First-principles data

Formula & Symmetry & Method & Result & lab value \\
\hline
Rb$_{2}$Pb$_{2}$O$_{3}$ (rubidium lead oxide) & I2$_{1}$3 & HSE06 & computed E$_{g}$^dir 2.61 eV; computed SOC-corrected band gap 1.93 eV; mass density 6.11 g/cm³; energy relative to the most stable decomposition products -59 meV atom⁻¹ & - \\
Zn$_{3}$Be$_{2}$S$_{5}$ (zinc beryllium sulfide) & Cm & HSE06 & computed E$_{g}$^dir 4.07 eV; mass density 3.55 g/cm³; energy relative to the most stable decomposition products 32 meV atom⁻¹ & - \\
ordered InAs$_{0.6}$P$_{0.4}$ & C2 & HSE06 & computed E$_{g}$^dir 0.81 eV & InAs0.6P0.4 (alloy, F-43m): band gap = 0.79 eV (film, 77 K, photoluminescence) \\
cubic NiRbF$_{3}$ & - & r²SCAN+U & computed E$_{g}$^dir 5.05 eV & - \\
CuGeO$_{3}$ & Pmma & HSE06 & computed E$_{g}$^dir 4.18 eV; mass density 4.64 g/cm³; energy relative to the most stable decomposition products -34 meV atom⁻¹ & density = 5.11 g/cm³; CuGeO3 (dehydrated dioptase type, R-3): band gap = 3.47 eV (powder, 300 K, UV-VIS reflectance) \\
MgAlAsSe & R3m & HSE06 & computed E$_{g}$^dir 2.74 eV; computed SOC-corrected band gap 2.64 eV & - \\
ordered In$_{0.125}$Ga$_{0.375}$Al$_{0.5}$I$_{2}$ & P2 & HSEsol & computed E$_{g}$^dir 3.59 eV; mass density 4.34 g/cm³; energy relative to the most stable decomposition products 2 meV atom⁻¹ & - \\
CoO$_{2}$H & Pnma & HSE06 & computed E$_{g}$^dir 4.14 eV & - \\
ordered ZnSn$_{0.5}$Si$_{0.5}$P$_{2}$ & I-4 & HSE06 & computed E$_{g}$^dir 2.17 eV; computed SOC-corrected band gap 1.92 eV & - \\
RuNOF3 & Aea2 & HSE06 & computed E$_{g}$^dir 3.38 eV & - \\
InTaO3 & R3m & r²SCANh & computed E$_{g}$^dir 1.44 eV; computed SOC-corrected band gap 1.17 eV; mass density 8.59 g/cm³; energy relative to the most stable decomposition products 218 meV atom⁻¹ & - \\
Se3S & P3121 & HSE06 & computed E$_{g}$^dir 2.13 eV & - \\